1. Si3CGe2 in P3m1, (11-20) face, 5.5 Å film: DFT (PBE) workfunction 4.78 eV
2. Ta5As4 in I4/m, (110) face, 20.8 Å film: PET-OMat-S (machine-learned potential) surface energy γ 0.87 J/m^2
3. BiSbSe3 in R3m, neutral bismuth antisite on the antimony site (Bi_Sb), under -0.5% of biaxial strain in the (0001) plane, 35-atom cell, from the pure elements: PET-MAD-S 1.6+D3(BJ) (machine-learned potential) defect formation energy -0.44 eV
4. IrRh5 in C2/m, (100) face, 6.6 Å film: RPBE (remark: doubtful: it includes the strain energy of another functional's geometry) surface energy γ 1.95 J/m^2
5. HfTaC2 in R-3m, neutral tantalum antisite on the hafnium site (Ta_Hf), 32-atom cell: DFT (PBE) mean outward relaxation of the nearest neighbours around the defect -0.040 Å, displacement d_max of the most displaced host atom 0.043 Å
6. CdHgSe2 in P-4m2, neutral fluorine at an interstitial site (F_i), 32-atom cell: DFT (r2SCAN) calculated widest band gap in the vicinity of the Fermi level 0.281 eV, calculated highest occupied to lowest unoccupied eigenvalue gap 0.000 eV
7. CoAl6 in C2/m, (001) surface, 12.7 Å film: DFT (r2SCAN) workfunction 4.07 eV
8. CuCrS2 in R3m: WC maximum local spin moment 2.702 Bohr magnetons; vs lab value: ordered moment = 2.37 μB (for Cr, by neutron diffraction)
9. Hg2SeTe in Pmc2_1, (110) face, 3.9 Å film: PBE+D3(BJ) surface energy γ 0.23 J/m^2
10. PbSbAsO6 in P312, (11-20) surface, 10.4 Å film: vdW-DF calculated lowest direct bandgap 2.452 eV
11. Cu2SnBi in P-6m2, cadmium-for-tin substitution (Cd_Sn), 1 in 8: PET-MAD-S 1.6 (machine-learned potential) substitution energy 0.18 eV
12. WMoS4 in P-6m2, As substituting for S (next to 3 W), under -3% of biaxial strain in the (0001) plane, 6.25% As: HSEsol (remark: doubtful) M_tot per cell 0.500 Bohr magnetons, maximum local spin moment 0.095 Bohr magnetons